First-principles data

bytízite (Cu3SbSe3) was studied in r²SCAN+rVV10, where its calculated electronic band gap equals 0.68 eV. Experimentally, it has an optical gap of 0.95 eV (roughly, from a Tauc plot for an indirect gap, at room temperature, by optical absorption, on a powder).
Ti3GeC2 (space group P63/mmc) was studied in BEEF-vdW, where its lattice parameter a equals 3.098 Å and its lattice parameter c equals 17.887 Å. In the lab, it shows a = 3.087 Å (powder, X-ray diffraction).
Within vdW-DF-cx, Li2ZnGe (space group F-43m) is found to have a formation energy from the elements of -0.33 eV/atom.
Within r²SCAN+D3, CoBr2 (space group P-3m1) (remark: D3 may have made this false; in its own antiferromagnetic order) is found to have a magnetic moment of 0.00 μB per atom.